Calculated properties

crystal, symmetry, case, theory, result, observed
Ni₄YSi₂, #140, -, r²SCAN, net magnetic moment μ 0.00 μB per atom, -
Co2MnF6, Immm, -, r2SCAN+rVV10, incompressibility 136 GPa, -
Ca5(O2)4Cl2, C2, -, r²SCAN, computed E_gap 3.76 eV, -
TlCs₃F₆, #225, -, PBEsol, net magnetic moment μ 0.00 μB per atom, -
Sr₃P₄, #43, -, r²SCAN, computed E_gap 1.11 eV, -
Cr₄CoCuS₈, #216, -, r²SCAN, net magnetic moment μ 0.59 μB per atom, -
kesterite Cu2ZnGeS4, I-4, "temperature: 300, doping: 20", r²SCAN, "complexity factor (n-type, 10²⁰ carriers/cm³, 300 K) 2.2; n-type PF_best/PF_worst at 300 K and the optimal doping for the best axis 1.5; Nv*K* for holes (p = 10²⁰ cm⁻³, T = 300 K) 2.8; ratio of the maximum p-type power factor along the best axis to the worst-axis power factor at the same carrier concentration and 300 K 1.0", -
Mg₂SrAs₂, #164, non-spin-polarized, r²SCAN, incompressibility 52 GPa, -
NbMn3B4, Pm, -, r²SCAN, theoretical density 6.61 g/cc; cohesive energy per atom 5.58 eV/atom; density of states at the Fermi level 0.358 per eV per atom, -
La5Rh3In2, I213, -, r²SCAN, theoretical density 7.69 g/cc; cohesive energy per atom 4.82 eV/atom; density of states at the Fermi level 1.06 per eV per atom, -
MnNaP, #62, -, r²SCAN, largest atomic magnetic moment 3.92 μB; spontaneous magnetization 0.00 T; energy by which FM order is favored over the best competing order -373 meV per magnetic atom, "MnNaP (PbFCl type, P4/nmm): ordered moment = 3.65 μB (for Mn, extrapolated to 0 K)"
neodymium antimonide (NdSb), #225, -, r2SCAN+rVV10, theoretical density 6.81 g/cc; decomposition energy ΔEd (compound minus competing phases) -264 meV per atom; density of states at the Fermi level 0.12 per eV per atom, -
Pd₃F₈, #12, -, r²SCAN, net magnetic moment μ 0.00 μB per atom, -
CdAl2Se4, Fd-3m, -, HSE06, computed E_gap 2.39 eV, "CdAl2Se4 (I-4): band gap = 2.95 eV (single crystal, 295 K, transmittance and reflectance)"
ordered Rb₀.₆Li₀.₄I, #44, -, HSE06, computed min. direct gap 4.64 eV, -
TiCrTl₂Cl₆, #1, -, r²SCAN, theoretical density 4.57 g/cc; cohesive energy per atom 3.46 eV/atom, -